Calculated properties

O3 Re1 [P6_322, hexagonal], -1.5% biaxial strain in the (0001) plane by MACE-MPA-0 (machine-learned potential) -> V/N 11.7 Å³/atom; vs experiment: unstrained O3 Re1 (Pm-3m): volume 13.02 Å³/atom (diffraction)
Al1 As1 Bi1 In1 [R3m, rhombohedral] by DFT-LDA -> V/N 29.1 Å³/atom